Crystal & Symmetry & System & Functional & Remark & Result & experiment \\
\hline
WMoS4 & - & sheet & HSE06@PBE & - & calculated E$_{gap}$ 2.26 eV & - \\
NiCo2S4 & Fd-3m & -1.2% biaxial strain in the (110) plane & PET-OMat-S (machine-learned potential) & - & ΔE vs. the undeformed cell 2.737 meV atom⁻¹; average in-plane stress (σ$_{xx}$ + σ$_{yy}$)/2 (tensile > 0) -2.582 GPa & - \\
GeNbSiTi & Pmmm & in the unit cell of ZrTiSiGe & PBEsol & - & mean density of states in a window of roughly ±0.2 eV centred on E$_{F}$ 0.684 states/eV per atom; average Fermi velocity 4.239 10⁵ m/s & - \\
wurtzite indium nitride & - & +1% biaxial strain parallel to (11-20), zero out-of-plane strain & SevenNet-l3i5+D3(BJ) (machine-learned potential) & - & ΔE vs. the undeformed cell 2.881 meV atom⁻¹; average in-plane stress (σ$_{xx}$ + σ$_{yy}$)/2 (tensile > 0) 2.866 GPa & - \\
Nb$_{3}$Te$_{4}$ & P6$_{3}$/m & uniaxially strained by -2% along [1-100] & r2SCAN & - & V/N 26.2 A^3/atom & unstrained Nb3Te4 (P63/m): volume = 25.69 Å³/atom (diffraction) \\
Zn3MnO4 & Pm-3m & - & MACE-MPA-0 (machine-learned potential) & - & bulk modulus K 167 GPa & - \\
CsBiF$_{6}$ (cesium hexafluorobismuthate) & R-3 & - & PBEsol+D3 & - & V/N 17.6 A^3/atom & volume = 18.78 Å³/atom (diffraction) \\
C15 CaPt$_{2}$ & Fd-3m & - & PBE & - & mean density of states in a window of roughly ±0.2 eV centred on E$_{F}$ 0.705 states/eV per atom & - \\
γ-CuTi-type AgZr & - & - & PBEsol & - & formation energy from the elements -0.15 eV atom⁻¹ & - \\
Ba2AgSi3 & Fddd & - & PBE & - & lattice parameter a 8.644 Å; unit cell dimension b 14.98 Å; unit-cell edge length c 19.84 Å; mass density 4.825 g cm⁻³; nearest-neighbor distance averaged over all atoms 2.775 Å; minimum first-shell distance around Ba 3.385 Å & a = 8.613, b = 14.927, c = 19.639 Å (diffraction, on the paper's own axes) \\
Ca3SeTe2 & P-6m2 & - & TASK & - & hole effective mass (harmonic mean over directions) 0.510 m₀ & - \\
CuSnO$_{3}$ (copper stannate) & R-3 & - & PBE & not the ground state & mass density 6.513 g cm⁻³; nearest-neighbor distance averaged over all atoms 2.071 Å; lattice parameter a 5.359 Å; unit-cell edge length c 14.16 Å; average distance from the Cu site to its 6 nearest neighbors 2.152 Å & - \\
thortveitite-type magnesium pyroarsenate & - & -3% biaxial strain parallel to (010) & PET-OMat-S (machine-learned potential) & - & lowest zone-center optical phonon frequency (negative if imaginary) -103.2 cm⁻¹ & - \\
HfO$_{9}$Pb$_{3}$Ti$_{2}$ & P4/mmm & - & PBE & - & mass density 8.728 g cm⁻³; nearest-neighbor distance averaged over all atoms 2.149 Å; lattice parameter a 4.056 Å; unit-cell edge length c 12.03 Å; average distance from the Hf site to its 6 nearest neighbors 2.061 Å & - \\
cubic strontium titanate & Pm-3m & - & PBEsol & without LO-TO splitting & highest Γ-point phonon frequency 533 cm⁻¹ & highest zone-centre phonon = 546 cm⁻¹ (cubic perovskite, earlier experimental reports) \\
FeNiPt & P3m1 & -1% biaxial strain parallel to (0001) & PBEsol & - & mean density of states in a window of roughly ±0.2 eV centred on E$_{F}$ 0.847 states/eV per atom; average Fermi velocity 4.134 10⁵ m/s; near-E$_{F}$ spin polarization -57.35 %; largest single-site spin moment (m$_{max}$) 2.820 μB & - \\